Calculated properties

r2SCAN gives ZrCuSi (space group Pnma) a computed bandgap energy of 0.00 eV.
r2SCAN predicts that H/Ge1Si1Ge1/H (ε = +0.5%, n_2D = 15×10¹² cm⁻²) has a Stark contribution to the band-gap shift of -25 meV, a gate voltage V_g of 2.14 V and a capacitance equivalent thickness of 1.71 nm.
PET-MAD, on structures that it relaxed and DFT didn't predicts that the LaMgGa(11-21) surface (space group P-62m) (remark: on the LaGa side of (11−21), with the saddle 0.65 eV below the gas) has an energy barrier for dissociating gaseous N2 on the surface from a machine learning force field (MLFF), with structures optimised by the same model of 0.00 eV.
r2SCAN gives AmFeC2 (space group Amm2) an atomic volume of 13.1 Å³ per atom.
r2SCAN gives NdCoAl2 (space group Cmcm) a theoretical density of 5.69 g cm⁻³, a decomposition energy (negative if stable) of 65 meV atom⁻¹ and an electronic DOS g(E_F) of 0.89 per eV per atom.
r2SCAN gives Li4TeO5 (space group P-1) a computed bandgap energy of 3.75 eV.
r2SCAN+rVV10 predicts that LaCuS2 (space group P2_1/c) has an atomic volume of 20.4 Å³ per atom. Measurements on LaCuS2 (P21/c) find a volume of 20.86 Å³/atom (diffraction).
HSE06, with the vacuum from r2SCAN+rVV10 gives the CdTh(AsO4)2(100) surface (space group I-4m2) a HSE06 ionization potential of 8.88 eV and an electron affinity (EA) from the HSE06 hybrid functional of 3.75 eV.